When Cd<sub>3</sub>HgSeS<sub>3</sub> (Pm, monoclinic) is calculated with PBE+D3(BJ) (remark: doubtful: it includes the strain energy of another functional's geometry), the energy relative to the composition-weighted average of Cd<sub>3</sub>HgSe<sub>4</sub> and Cd<sub>3</sub>HgS<sub>4</sub> in their Pm forms is 8.467 meV per atom.
We ran GGA-PBEsol on MnP-type NiSi(001) (slab thickness = 8.3 Å) and found that its E<sub>vac</sub> − E<sub>F</sub> is 4.5 eV. Experiment gives NiSi (Pnma) a work function of 4.82 eV.
When rhombohedral BaTiO<sub>3</sub> is calculated with GGA-PBEsol, the lattice parameter along the a axis is 5.635 angstrom, the c lattice constant is 6.923 angstrom, the volumetric mass density is 6.101 g cm⁻³, the average nearest-neighbor distance is 2.064 angstrom and the mean Ba–neighbor distance (12 nearest neighbors) is 2.822 angstrom. Experimentally, it has a = 5.654, c = 6.954 Å (diffraction). Experimentally, BaTiO3 (phase not stated) has a density of 5.9 g/cm³ (described as isotropic).
We ran GGA-PBEsol on the (100) surface of CrPAs (C2/m) (3.6 Å film) (remark: doubtful) and found that its surface energy per unit area is 1.4 J/m2.
When Sn-site Al (Al<sub>Sn</sub>) in SnSi<sub>2</sub>CGe<sub>2</sub> (P3m1, trigonal) (1 in every 4 substituted) is calculated with PET-OMat-S (machine-learned potential), the energy of substitution is -0.7 eV.
We ran rev-vdW-DF2 on a neutral Zn vacancy (V<sub>Zn</sub>) (site 1 of 3) in Zn<sub>3</sub>GeO<sub>4</sub> (R3m, rhombohedral) (32-atom supercell, referenced to the pure elements) (remark: doubtful: the cells may differ in a second way, such as a distortion that only some of them made, so their differences needn't come from the stated change) and found that its formation energy is 0.3 eV.
When Zn-site Al (Al<sub>Zn</sub>) (site 3 of 3) in Mg<sub>2</sub>Zn<sub>3</sub>O<sub>5</sub> (R3m, rhombohedral) (16.7% Al doping) is calculated with GGA-PBEsol, the lattice parameter along the a axis is 3.224 angstrom, the c lattice constant is 39.80 angstrom, the ⟨d⟩ from the doped site to its 4 NNs is 1.870 angstrom and the ΔV<sub>atom</sub>/V<sub>atom</sub> is 0.722 %.
We ran rSCAN on Pt<sub>2</sub>GeSi(010) (P2<sub>1</sub>/m, monoclinic) (slab thickness = 7.4 Å) (remark: doubtful: it includes the strain energy of another functional's geometry) and found that its surface energy per unit area is 1.3 J/m2.